Within MACE-MPA-0 (machine-learned potential), ScNi [Pm-3m] is found to have an atomic volume of 16.0 Å³ per atom. As measured, it has a volume of 15.94 Å³/atom (diffraction).
Within PBEsol, PbCd2Sn2Te5 [Cm] is found to have an atomic volume of 29.8 Å³ per atom.
NbNiSi [Pnma] was studied in r2SCAN, where its atomic volume equals 13.4 Å³ per atom.
YAl3N4 [Pm-3m] was studied in HSE06, where its atomic volume equals 10.2 Å³ per atom.
In2S2Se [C2/c] was studied in PET-OMAD-S (machine-learned potential), where its atomic volume equals 23.1 Å³ per atom.
Within r2SCAN+rVV10, Y3Ru2Ni [P4/mmm] is found to have an atomic volume of 19.2 Å³ per atom.
Within r2SCAN+rVV10, Nb2CoRh [C2/m] is found to have an atomic volume of 14.8 Å³ per atom.
Fe5Pt4Pd [P4/mmm] was studied in EAM (force field), where its atomic volume equals 12.9 Å³ per atom.
MgZrPd2 [Cmcm] was studied in SevenNet-l3i5 (machine-learned potential), where its atomic volume equals 18.3 Å³ per atom.
Within PBEsol, Ag2HgGeO2Te2 [C2] is found to have an atomic volume of 21.1 Å³ per atom.
Within HSE06, ScCuSnS3 [Cmc21] is found to have an atomic volume of 20.5 Å³ per atom.
Within PBEsol, Ir4Co5 [I4/mmm] is found to have an atomic volume of 12.0 Å³ per atom.
Within r2SCAN, Sr2Au3Al6 [P-62m] is found to have an atomic volume of 21.3 Å³ per atom.
Within PBEsol, Hf2RuRh [P4/mmm] is found to have an atomic volume of 16.7 Å³ per atom.
Within MS2, Ta2O5 [C2/m] is found to have an atomic volume of 17.7 Å³ per atom. Measurements on Ta2O5 (Pmmm) find a volume of 12.73 Å³/atom (diffraction).
Hg2Mg3Se3Te2 [Cm] was studied in r2SCAN, where its atomic volume equals 30.1 Å³ per atom.